Calculated properties

formula & symmetry & case & theory & remark & result & lab value \\
\hline
Pd$_5$PbSb & P4/mmm, no. 123 & - & PET-OMAD-S (machine-learned potential) & - & ΔH$_f$ -0.35 eV atom⁻¹ & - \\
MgCd3S3Te & P3m1 & on the lattice of MgZn3S3Te & r2SCAN meta-GGA & - & calculated band gap 0.45 eV & - \\
C$_3$H$_9$ClSn & P2$_1$/m, no. 11 & at 4 GPa & HSE06+D3 & - & calculated band gap 6.33 eV & - \\
Ru & - & - & r2SCAN meta-GGA & - & atomic volume 13.5 Å³ per atom & volume = 13.57 Å³/atom (diffraction) \\
IrCoCu2Al6 & P-3m1 & P-3m1 order with 0% unlike pairs & HSE06 hybrid DFT & - & calculated band gap 0.00 eV & - \\
alpha-MnSO$_4$ & - & -1.2% biaxial strain in the (001) plane & r2SCAN meta-GGA & - & max. atomic spin moment m$_s$ 4.202 Bohr magnetons; strain energy 1.492 meV atom⁻¹; direction-averaged in-plane stress σ$_{ip}$ (positive for tension) -1.664 GPa & unstrained MnSO4 (Cmcm): ordered moment = 4.8 μB (for Mn, 4.2 K, neutron powder diffraction) \\
V$_3$W$_4$ & R$\bar{3}$, no. 148 & - & PET-OMAD-S (machine-learned potential) & - & lowest zone-center optical phonon frequency (negative if imaginary) 125.7 cm-1 & - \\
Cu$_2$Pd$_5$ & C2/m, no. 12 & - & EAM (force field) & without LO-TO splitting & top zone-centre optical mode 211 cm-1 & - \\
Cs$_3$OsS$_4$ & I4/mmm, no. 139 & - & DFT (PBEsol) & - & net spin moment 0.09 μB/atom & - \\
La$_4$Ti$_3$O$_{12}$ & R$\bar{3}$, no. 148 & at 6 GPa & DFT (PBEsol) & - & atomic volume 11.7 Å³ per atom & La4Ti3O12 (R-3) at ambient pressure: volume = 12.33 Å³/atom (diffraction) \\
InAl$_5$As$_5$Sb & Cm, no. 8 & - & HSE06 hybrid DFT & - & d$_{min}$(Al–first shell) 2.424 angstrom; longest Al–neighbour distance in the first coordination sphere 2.648 angstrom & - \\
Ag$_2$BiAsSe$_4$ & Imma, no. 74 & - & r2SCAN meta-GGA & - & lattice parameter a 7.973 angstrom; cell parameter along the b axis 8.181 angstrom; c-axis length 11.40 angstrom; crystallographic density D$_x$ 7.287 g cm⁻³; average distance from each atom to its closest neighbor 2.816 angstrom & - \\
TaCo$_2$Al$_3$ & P4/mmm, no. 123 & - & r2SCAN meta-GGA & - & atomic volume 13.0 Å³ per atom & - \\
Mg$_2$NiCd & Fm$\bar{3}$m, no. 225 & - & HSE06 hybrid DFT & - & lowest zone-center optical phonon frequency (negative if imaginary) 79.40 cm-1 & - \\
SnSe$_2$ & P2$_1$/c, no. 14 & - & r²SCAN+D3(BJ) & - & atomic volume 31.9 Å³ per atom & SnSe2 (P-3m1): volume = 25.64 Å³/atom (diffraction) \\
tetragonal double perovskite Cs$_2$AgAuCl$_6$ & - & +1.6% uniaxial strain along [001] & DFT (PBEsol) & - & harmonic mean of the directional hole effective masses 0.331 m_0; strain energy 0.495 meV atom⁻¹; longitudinal stress in uniaxial tension (+) or compression (−) 0.438 GPa & - \\
LaZnAlGaPb & P4mm, no. 99 & on the lattice of LaZnAlGaGe & v2-sregTM & - & density of states N(E) averaged over approximately E$_F$ ± 0.4 eV 0.441 states/eV per atom & - \\
Cd$_3$Zn$_3$S$_2$Te$_4$ & Pm, no. 6 & - & DFT-LDA & doubtful: it includes the strain energy of another functional's geometry & ΔH$_f$ -0.36 eV atom⁻¹ & - \\
Cu2TiN2 & P-3m1 & - & GAM & - & density of states N(E) averaged over approximately E$_F$ ± 0.2 eV 0.202 states/eV per atom; shear modulus (VRH average) 54.01 GPa; Young's modulus (Voigt–Reuss–Hill average) 143.2 GPa; stiffness matrix element C11 292.1 GPa; stiffness matrix element C12 87.31 GPa; stiffness matrix element C13 84.77 GPa & - \\
Cu4Al3 & C2/m & - & AM05 & - & density of states N(E) averaged over approximately E$_F$ ± 0.2 eV 0.271 states/eV per atom & - \\
Fe$_2$CoMn$_3$ & P2/m, no. 10 & - & r2SCAN meta-GGA & not the ground state; doubtful & mean distance between the manganese site and the 12 closest atoms 2.430 angstrom & - \\
ScNb$_4$Fe$_5$ & P4/mmm, no. 123 & - & optB88-vdW+SOC & - & net spin moment 0.29 μB/atom & - \\
Ta$_2$Co$_3$NiSi$_4$ & C222, no. 21 & - & DFT (PBEsol) & - & net spin moment 0.03 μB/atom & - \\
Ga$_8$P$_7$Sb & I$\bar{4}$2m, no. 121 & +1.6% biaxial strain in the (001) plane & HSE06 hybrid DFT & - & calculated band gap 1.80 eV & - \\